crystal; symmetry; case; experiment; functional; bulk modulus [GPa]
Co3FeO4(OH)4; #8; -; -; DFT (r2SCAN); 183
half-Heusler ZrNiBi; -; -; -; DFT (PBE); 103
BeAlReO6; P-421m; -; -; r²SCAN+rVV10; 62
ReCo; #51; -; -; DFT (PBE); 322
V8O; P42/mnm; -; -; DFT (r2SCAN); 211
K5CuSb2; #166; -; -; r²SCAN+rVV10; 18
Sc3Au4Al2; #38; -; -; DFT (r2SCAN); 115
Ni2In-type MnNiGa; -; -; bulk modulus = 93.7 GPa (hexagonal, low-pressure, 300 K, synchrotron powder XRD in diamond anvil cell); DFT (r2SCAN); 138
W3MoO8; #1; -; -; DFT (r2SCAN); 293
Ni2AsSe; #187; -; -; DFT (PBE); 124
LaAu3Si; #107; -; -; DFT (r2SCAN); 112
EuInN; P4/nmm; -; -; DFT (r2SCAN); 80
Pa8Ni6In; #148; -; -; DFT (r2SCAN); 112
Y2PtAu4In; #160; -; -; DFT (r2SCAN); 99
Na2Pb(CO3)2; #148; -; -; DFT (r2SCAN); 55
Pd13Te5; I4/m; -; -; DFT (r2SCAN); 114
Be3P2; I-42d; no spin; -; DFT (r2SCAN); 93
VMnSi4; P4/mmm; -; -; DFT (r2SCAN); 179
RbFe2Cl2F5; P4/mbm; -; -; r²SCAN+rVV10; 34
LiAlSi2N4; I-4; -; -; DFT (r2SCAN); 203
BaCe2EuO6; #26; -; -; DFT (r2SCAN); 122
TlCo2SbO6; #12; -; -; r²SCAN+rVV10; 77
Ag2BaSnS4; #23; -; -; r²SCAN+rVV10; 43
UO3; #63; -; -; DFT (r2SCAN); 61
AlMoO4; #12; -; -; DFT (r2SCAN); 257
ThIr2Ge2; #129; -; -; DFT (r2SCAN); 189
La2RhAu; Amm2; -; -; DFT (r2SCAN); 72
Ba5(O2)4(OH)2; #1; -; -; DFT (r2SCAN); 64
EuNiP; #194; -; -; DFT (r2SCAN); 96
CrSi2; #70; -; CrSi2 (P6222): bulk modulus = 172 GPa (single crystal); DFT (r2SCAN); 216
LiEuCu2P2; P-3m1; -; -; DFT (r2SCAN); 87
D022 TaAl3; #139; -; -; DFT (PBE); 132